Calculated properties

Formula; Space group; Case; Theory; Remark; Result; lab value
SnSi3; R3, No. 146; neutral Sn vacancy (V_Sn) (site 3 of 3), supercell of 24 atoms, under silicon-rich conditions; GGA-PBE; -; formation enthalpy 2.9 eV; -
fluorite-type cobalt disilicide; -; neutral Co on the Si site (Co_Si), supercell of 24 atoms, under cobalt-rich conditions; GGA-PBEsol; -; formation enthalpy 0.3 eV; -
Ga2PAs(11-20) slab; P3m1, No. 156; film thickness 7.8 Å; PBE+D3(BJ); doubtful: it includes the strain energy of another functional's geometry; γ_surf 0.8 J/m2; -
SnGePBr; -; nanosheet; GGA-PBEsol; -; average two-dimensional elastic modulus E2D 64.20 N/m; -
β-lead(II) oxide; Pbcm, No. 57; Ga dopant on a Pb site (Ga_Pb), 1/16 substitution; DFT-LDA; doubtful; theoretical widest gap in the density of states around EF 1.229 eV; undoped PbO (Pbcm): band gap = 2.7 eV (at an unstated temperature)
AgAuF4; Fmmm; -; r²SCAN; -; "unit cell dimension a 8.066 Å; b 8.067 Å; c 10.77 Å"; -
Ru2PAs(100) slab; Pmn21, No. 31; film thickness 8.0 Å; GGA-PBE; doubtful: it includes the strain energy of another functional's geometry; γ_surf 1.4 J/m2; -
CoAlO3(0001) slab; R-3, No. 148; film thickness 8.6 Å; GGA-PBEsol; -; γ_surf 1.5 J/m2; -
GaAlN2(11-20) slab; P3m1, No. 156; film thickness 9.4 Å; GGA-PBEsol; -; γ_surf 2.1 J/m2; -
In3AlO6; R3, No. 146; neutral Al vacancy (V_Al), pure-element reservoirs, 40-atom supercell; GGA-PBE; -; formation enthalpy 12.1 eV; -
L21 TiCo2Sn; -; -; r²SCAN; -; net magnetic moment μ 0.5 Bohr magnetons per atom; saturation moment per atom = 0.472 μB (Heusler, L2_1)
Ti2SiGe(11-20) slab; P-6m2, No. 187; film thickness 3.5 Å; DFT-LDA; doubtful: it includes the strain energy of another functional's geometry; γ_surf 1.7 J/m2; -
NaAg3Cl2Br2; P4mm, No. 99; neutral Cl vacancy (V_Cl) (next to 5 Ag and 1 Na), 32-atom supercell; GGA-PBE; -; "avg. 1NN radial relaxation around the defect (+ outward, − inward) -0.559 Å; maximum change in position of a host atom 1.160 Å"; -
Mg2CdZnTe2O2; Pm, No. 6; -; r²SCAN; -; cell volume per atom 20 Å^3/atom; -
GaAl2PAs2; Pm, No. 6; Se dopant on a P site (Se_P) (next to 3 Al and 1 Ga), 1/4 substitution; GGA-PBE; -; "unit cell dimension a 6.974 Å; b 4.042 Å; c 9.835 Å; average distance from the dopant site to its 4 nearest neighbors 2.588 Å; change in average atomic volume 1.998 %"; -
YSc3InN5(110) slab; I4mm, No. 107; film thickness 4.6 Å; HSE06+D3(BJ); -; electron affinity 1.9 eV; -
Na3VO4 (sodium orthovanadate); I-42m, No. 121; neutral vanadium vacancy (Vac_V), 32-atom supercell; GGA-PBE; -; "theoretical widest gap in the density of states around EF 1.258 eV; theoretical electronic gap between occupied and empty levels 0.790 eV"; -
HgSbSe3; -; nanosheet; HSE06@PBE; -; electron affinity 4.8 eV; -
Fe2Ni(010) slab; Immm, No. 71; film thickness 6.8 Å; r²SCAN; doubtful: it includes the strain energy of another functional's geometry; γ_surf 2.5 J/m2; -
PdNiGe; P4/nmm, No. 129; -; GGA-PBE; -; E_f -0.5 eV atom⁻¹; -
Sn (tin); P63/mmc, No. 194; (0001)-oriented surface, d_slab = 3.8 Å, hydrogen termination; GGA-PBE; -; surface energy referenced to the bulk and molecular H2 0.340 J/m2; -
Cd2Zn3S3Te2; R3m; (11-20) surface, 6.3 Å film; GGA-PBE; -; "average nearest-neighbor distance ⟨dNN⟩ 2.453 Å; film thickness (nucleus to nucleus) 5.170 Å; minimum nearest-neighbour distance 2.283 Å"; -
Pt2Ni6GeSi7; Pm; -; r²SCAN; -; DOS within ~0.4 eV of EF 0.279 states/eV per atom; -
Al2SbBi; R3m, No. 160; Se dopant on a Sb site (Se_Sb), 1/7 substitution; DFT-LDA; -; "theoretical widest gap in the density of states around EF 0.377 eV; theoretical electronic gap between occupied and empty levels 0.000 eV"; -
rhombohedral aluminum carbide; -; -; r²SCAN; -; "unit cell dimension a 3.334 Å; c 24.92 Å"; a = 3.33, c = 24.94 Å (D71)
BiSbAsPO8; Pm, No. 6; -; DFT-LDA; -; theoretical bandgap energy 3.2 eV; -
CuBi2; I4/mcm, No. 140; -; GGA-PBEsol; -; DOS within ~0.2 eV of EF 0.513 states/eV per atom; -
LiFeSSe(11-20) slab; P3m1, No. 156; film thickness 5.3 Å; GGA-PBEsol; doubtful; DOS within ~0.2 eV of EF 1.264 states/eV per atom; -
SnSiS2Te2; Pm, No. 6; nanosheet, 1-layer slab; DFT-LDA; -; DOS within ~0.2 eV of EF 0.359 states/eV per atom; -
InAl2As3; P3m1, No. 156; neutral Al vacancy (V_Al) (site 2 of 2), pure-element reservoirs, 24-atom supercell; PBE+rVV10L; doubtful: it includes the strain energy of another functional's geometry; formation enthalpy 2.3 eV; -
diamond-cubic germanium(111) slab; -; d_slab = 19.5 Å, hydrogen termination; r²SCAN; -; theoretical bandgap energy 0.7 eV; -
CdCrSe2(11-20) slab; R3m, No. 160; film thickness 8.3 Å; WC; doubtful: it includes the strain energy of another functional's geometry; γ_surf 0.4 J/m2; -